First-principles data

TaIrO4 (space group Pmn21) was studied in MACE-MPA-0 (machine-learned potential), where its shear modulus (VRH average) equals 76.00 GPa, its VRH Young's modulus equals 203.8 GPa, its VRH Poisson's ratio equals 0.341, its longitudinal wave velocity of the polycrystalline aggregate equals 5.501 km s⁻¹, its shear sound speed (polycrystalline) equals 2.705 km s⁻¹ and its elastic-constant Debye temperature T$_D$ equals 398.9 K.
In experiments on XeF2 (solid, I4/mmm), the formation enthalpy is -39.2 kcal/mol (298 K). Within HSE06+D3(BJ), XeF2 (space group Fm-3m) (remark: doubtful: it includes the strain energy of another functional's geometry) is found to have a ΔH$_f$ of 0.67 eV per atom.
Within DFT (r2SCAN), La$_4$NiPdN$_4$ (space group Cmmm) ((001)-plane biaxial strain: +1.2%) is found to have a longest Pd bond length in the first coordination shell of 2.102 Å and a strain perpendicular to the (001) plane of -0.803 %.
CoAl8 (space group I4/mmm) was studied in HISS, where its near-Fermi-level density of states (DOS, window half-width ≈ 0.2 eV) equals 0.426 states/eV per atom.
Within SOGGA, Ni$_3$PdPt$_4$Ga$_4$ (space group Cm) (keeping the Ni$_3$PdPt$_4$Sn$_4$ lattice) is found to have a near-Fermi-level density of states (DOS, window half-width ≈ 0.4 eV) of 0.773 states/eV per atom.
Ca$_3$La$_3$As$_2$PS$_3$ (space group Cm) was studied in hybrid DFT (HSE06), where its calculated min. direct gap equals 1.701 eV and its hole effective mass (harmonic mean over directions) equals 0.601 m_0.
Zr$_4$Ga$_2$S (space group C2/m) was studied in DFT (LDA), where its near-Fermi-level density of states (DOS, window half-width ≈ 0.2 eV) equals 0.771 states/eV per atom.
LaRuPbSi (space group P21/m) (+2% uniaxial strain along [010], other dimensions held) was studied in DFT (r2SCAN), where its near-Fermi-level density of states (DOS, window half-width ≈ 0.2 eV) equals 0.381 states/eV per atom, its E$_{strained}$ − E$_{unstrained}$ equals 4.401 meV per atom and its tension-positive uniaxial stress equals 3.132 GPa.
FeI$_3$ (space group P6$_3$/mcm) (keeping the RuI$_3$ lattice) was studied in rMS-RPBEl (remark: doubtful), where its near-Fermi-level density of states (DOS, window half-width ≈ 0.2 eV) equals 0.745 states/eV per atom.
Experimentally, unstrained W (Pm-3n) has a volume of 16.42 Å³/atom (diffraction). A15 W ([110] axis strained uniaxially by -0.5%) was studied in DFT (r2SCAN), where its atomic volume equals 16.2 Å3/atom.
Within PET-MAD-S 1.6 (machine-learned potential), RaZn2P2 (space group P-3m1) is found to have a ΔH$_f$ of -0.67 eV per atom.
Within PET-OMAD-S (machine-learned potential), Au$_2$ZnGa$_3$ (space group P-4m2) is found to have an energy relative to the ordered Pn-3m structure of 5.055 meV per atom.
LiAgAl$_2$Sn$_2$Se$_8$ (space group Imm2) was studied in DFT (PBEsol), where its atomic volume equals 23.3 Å3/atom.
Within EAM (force field), FePt2Ni8 (space group C2/m) is found to have a wavenumber of the lowest-lying optical phonon at the Brillouin zone centre (negative if imaginary) of 89.87 cm-1.
Within TASK, Si$_2$HCl$_5$ (space group P2$_1$/c) is found to have a hole effective mass (harmonic mean over directions) of 3.477 m_0.
ScGa$_2$Sb$_3$As$_6$ (space group P3m1) was studied in r²SCAN+D3(BJ), where its atomic volume equals 28.5 Å3/atom.